According to r2SCAN meta-GGA, breithauptite (nickel monoantimonide) (P63/mmc) has a ρ_calc of 8.75 g cm⁻³, an E_hull (compound itself excluded from the hull) of -76 meV/atom, an atomisation energy per atom of 3.85 eV/atom and a DOS at the Fermi level of 0.43 per eV per atom. Experimentally, it has a density of 8.629 g/cm³ (breithauptite, calculated from X-ray cell).

According to HSE06 hybrid DFT, tetragonal Cd4MnTe5 (I-4) has a calculated smallest direct gap of 1.93 eV and a calculated Eg^SOC of 1.71 eV. Experiment gives Cd0.8Mn0.2Te (alloy, F-43m) a band gap of 1.9 eV (0 K, band-edge photoluminescence). Experiment gives Cd4MnTe5 (alloy, F-43m) a band gap of 1.72 eV (UV-visible-NIR absorption edge).

According to r2SCAN meta-GGA, orthorhombic caesium hypophosphite (Pnma) has a magnetic moment of 0.0 μB/atom.

According to r2SCAN meta-GGA, the (111) facet of fluorite-type platinum dialuminide has a work function of 4.2 eV.

According to HSE06 hybrid DFT, rhombohedral BBa2BrN2 (R-3m) has a calculated smallest direct gap of 3.99 eV.

At the r²SCAN+rVV10 level, the (10-12) facet of NiAs-type cobalt monoarsenide shows a work function of 5.2 eV.

According to r²SCAN+rVV10, tetragonal CuFe2GaTe4 (I-42m) has a volume of 27 Å3/atom.

At the r²SCAN+rVV10 level, orthorhombic PbSe2Tl (Cmcm) shows a volume of 30 Å3/atom.

According to r²SCAN+U, Mg2Mn3O8 (P63mc) has a shear modulus of 74 GPa and an E-modulus of 192 GPa.

At the r2SCAN meta-GGA level, hexagonal GaSb3Ti5 (P63/mcm) shows a shear modulus of 76 GPa and an E-modulus of 189 GPa.

According to r2SCAN meta-GGA, rhombohedral LaN2Th (R-3m) has a calculated E_gap of 0.0 eV.

At the r2SCAN meta-GGA level, monoclinic AlAu2Ca2 (C2/c) shows a bulk modulus B0 of 59 GPa.

At the HSE06 hybrid DFT level, orthorhombic S2SeY2 (Immm) shows a calculated smallest direct gap of 3.15 eV.

At the r2SCAN meta-GGA level, the (010) facet of monoclinic Al3BN4 (Cm) shows an ionisation energy of 5.5 eV.

At the PBEsol+DMFT at 600 K, paramagnetic level, wolframite nickel tungsten oxide shows a maximum DMFT instantaneous local moment √⟨m_z²⟩ of 1.89 μ_B, a maximum persistent local magnetic moment along one axis in the paramagnetic state (DMFT) of 1.85 μ_B and a calculated energy gap of the paramagnetic state from dynamical mean-field theory of 3.2 eV. Experiment gives it an optical gap of 3.0 eV (from a Tauc plot that assumes an indirect gap, at room temperature, by optical absorption, on a platelet of compacted powder).

At the r2SCAN meta-GGA level, the (01-12) facet of trigonal Ga2Sc3Zn (P-3m1) shows a work function of 3.8 eV.

At the the RPA on the volume (on r²SCAN's orbitals) level, cubic magnesium fluorozirconate (Fm-3m) shows a V_RPA of 15.86 Å3/atom.

At the r²SCAN+rVV10 level, vacancy-ordered double perovskite cesium chlorostannate shows a shear modulus of 9 GPa and an E-modulus of 22 GPa.

At the r2SCAN meta-GGA level, the (171) facet of orthorhombic CuGe4Zr2 (Cmcm) shows an E_surf of 1.4 J m⁻².

According to r2SCAN meta-GGA, the (210) facet of FeSi-type ruthenium monosilicide has an E_surf of 2.5 J m⁻².

According to DFT (PBEsol), the (221) facet of cubic Al2LiPt (Fm-3m) has a work function of 3.8 eV.

According to r²SCAN+rVV10, monoclinic CuMg2O8V2 (P21/c) (remark: the magnetic order is undecided) has a magnetic moment of 0.1 μB/atom.

At the r2SCAN meta-GGA level, the (120) facet of orthorhombic AuPb4Rb3 (Pmmn) shows an E_surf of 0.2 J m⁻².

At the r2SCAN meta-GGA level, orthorhombic AlH5Rb2 (Pnma) shows a ρ_calc of 2.80 g cm⁻³, an E_hull (compound itself excluded from the hull) of 6 meV/atom and an atomisation energy per atom of 2.40 eV/atom.

At the r²SCAN+U fit to orders, Monte Carlo level, triclinic tetravanadium heptoxide (P-1) (transition: Curie) shows a TC (energy-mapping method) of 164 K.

According to r²SCAN+U, triclinic Cr5Li24Mn7O36 (P1) has a ρ_calc of 3.86 g cm⁻³ and an E_hull (compound itself excluded from the hull) of 11 meV/atom.

According to r2SCAN meta-GGA, orthorhombic As2Na8Te (Immm) has a shear modulus of 16 GPa and an E-modulus of 40 GPa.

According to r2SCAN meta-GGA, tetragonal Ag2CdGeO4 (I-4) has a magnetic moment of 0.0 μB/atom.

According to r2SCAN meta-GGA, the (011) facet of orthorhombic Bi5Ca3Pd6 (Immm) (remark: perhaps lowered by a distortion) has an E_surf of 0.6 J m⁻².

According to HSEsol, trigonal MnS4Zn3 (P3m1) has a maximum local magnetic moment of 4.21 μ_B, a μ0M of 0.00 T and a FM stabilisation energy against the most favourable competing order of -104 meV per magnetic atom.

At the r2SCAN meta-GGA level, hexagonal InSc2 (P63/mmc) shows a volume of 23 Å3/atom.

At the r2SCAN meta-GGA level, orthorhombic Ni5Pd2 (Ibam) shows a magnetic moment of 0.6 μB/atom.